DFT results

At the MS-PBEl level, a neutral gold monovacancy (V_Au) in Y2AuZn [P4/mmm] (32-atom simulation cell, with respect to the elemental phases) (remark: doubtful: it includes the strain energy of another functional's geometry) shows a formation energy of 2.34 eV. According to r2SCAN, substitutional cobalt on the palladium site (Co_Pd) in Sc2Pd [Fd-3m] (site fraction 1/8) has a lattice constant a of 12.40 Å, a mean distance from the doped site to its 12 nearest neighbours of 2.981 Å and a change in volume per atom of -1.186 %. According to HSE06@PBE, a sheet of AlSe [P63mc] (4 layers) has an ionization energy of 5.77 eV. At the r2SCAN level, substitutional titanium on the manganese site (Ti_Mn) (site 1 of 2) in Mn3Co4Si [I4/mmm] (site fraction 1/12) (remark: doubtful) shows a substitution energy of -0.96 eV. At the r2SCAN level, In substituting for Cd in Ba2Cd [I4/mmm] (1 in 9) shows a density of states within about 0.4 eV of the Fermi level of 0.940 states/eV per atom. At the PBEsol level, As substituting for Se (next to 1 Ta and 2 W) in a sheet of TaWS2Se2 (1 in 12) (remark: doubtful) shows a work function of 5.69 eV. According to r2SCAN, a neutral interstitial lithium atom (Li_i) in K2PdO2 [Cmc2_1] (30 atoms/cell) has a largest shift of a host atom of 0.487 Å. According to BEEF-vdW, a neutral O interstitial in CaGa2As2O7 [R32] (36-atom cell, from the pure elements) (remark: doubtful: it includes the strain energy of another functional's geometry) has a formation energy of -0.82 eV. At the r2SCAN level, the (001) surface of RhPt2 [I41/amd] (17.4 Å film) shows a work function of 5.46 eV. According to HSE06+D3(BJ), PdNb2S6 [C2/m] has a density of states within about 0.4 eV of the Fermi level of 0.074 states/eV per atom. At the PBEsol level, substitutional chlorine on the sulfur site (Cl_S) (site 1 of 4) in AgHgPS4 [Pc] (site fraction 1/16) shows a calculated widest gap near the Fermi level of 1.346 eV and a calculated gap between filled and empty levels of 0.000 eV. Experiment gives undoped AgHgPS4 (Pc) a band gap of 2.63 eV (optical band gap). According to HISS, the (11-20) face of ordered Sc2Ga0.5Al0.5N [P-6m2] (4.8 Å thin film) (remark: doubtful: it includes the strain energy of another functional's geometry) has a surface energy of 1.66 J/m².